crystal  symmetry  system  functional  remark  result  observed
Co₃Mn₄  R-3, no. 148  substitutional magnesium on the manganese site (next to 6 Co and 2 Mn), 1 out of 16  DFT-PBEsol  doubtful  DOS within ~0.4 eV of EF 0.782 states/eV per atom; spin polarization near the Fermi level 60.16 %; net spin magnetic moment per cell 46.84 Bohr magnetons; maximum local spin moment 2.695 Bohr magnetons  -
tin(II) sulfide  P2₁/m, no. 11  -  rev-vdW-DF2  -  cell volume per atom 24.1 Å³ per atom  SnS (Pnma): volume 24.19 Å³/atom (diffraction)
Zn₃Be₂SSe₄  Imm2, no. 44  -  DFT-PBEsol  -  theoretical VBM–CBM gap 2.23 eV  -
InZr₆Hf  P-6m2, no. 187  substitutional tantalum on the zirconium site (site 1 of 2), 5.56% Ta doping  DFT-HSE06  -  DOS within ~0.4 eV of EF 0.632 states/eV per atom  -
RuMoTi₂Sr₄O₁₂  I4/mmm, no. 139  -  DFT-HSE06  -  bulk modulus B 184 GPa  -
Al₈LaMg₃  P3, no. 143  -  WC  -  DOS within ~0.4 eV of EF 0.424 states/eV per atom  -
NiCaO₃  R-3c, no. 167  substitutional sodium on the calcium site, 1 out of 8  DFT-r2SCAN  -  a-axis lattice constant 5.286 angstrom; c-axis lattice parameter 12.38 angstrom; mean distance between the dopant and its 3 nearest neighbours 2.206 angstrom; relative change in mean atomic volume -0.528 %  -
scheelite scandium vanadate  -  -  DFT-HSE06  -  a-axis lattice constant 4.837 angstrom; c-axis lattice parameter 10.64 angstrom  -
LuPtAl  Pnma  neutral Lu vacancy, 24-atom cell, from the pure elements  DFT-r2SCAN  -  ΔEf 3.31 eV  -
Ni₅PtFe₆  Cmmm, no. 65  -  r2SCAN+rVV10  -  DOS within ~0.4 eV of EF 0.624 states/eV per atom; spin polarization near the Fermi level -55.83 %; maximum local spin moment 3.034 Bohr magnetons  -
Ta2Co12AlGa  I4/mmm  -  DFT-r2SCAN  -  total magnetic moment per atom 0.72 μB/atom  -
Sr2MnGe2O7  P-421m  neutral O vacancy (site 1 of 3), 48-atom cell  DFT-r2SCAN  -  net spin magnetic moment per cell 20 Bohr magnetons; maximum local spin moment 4.199 Bohr magnetons  -
Ga₂SbBi  I-42d, no. 122  -  DFT-r2SCAN  -  formation energy per atom -0.12 eV/atom  -
Sc₂PBi  R-3m, no. 166  substitutional hafnium on the scandium site, 1 out of 14  PET-OMAD-S (machine-learned potential)  -  energy of substitution 0.67 eV  -
(10-10) CuRh₃Ti₂ surface  P-3m1, no. 164  thickness t = 7.4 Å  r2SCAN+SOC  doubtful: it includes the strain energy of another functional's geometry  surface energy 2.42 J m⁻²  -
Pt₈LaCa₃  Cm, no. 8  substitutional yttrium on the calcium site (next to 4 Ca and 12 Pt), 1 out of 9  r2SCAN+SOC  doubtful: it includes the strain energy of another functional's geometry  energy of substitution -0.58 eV  -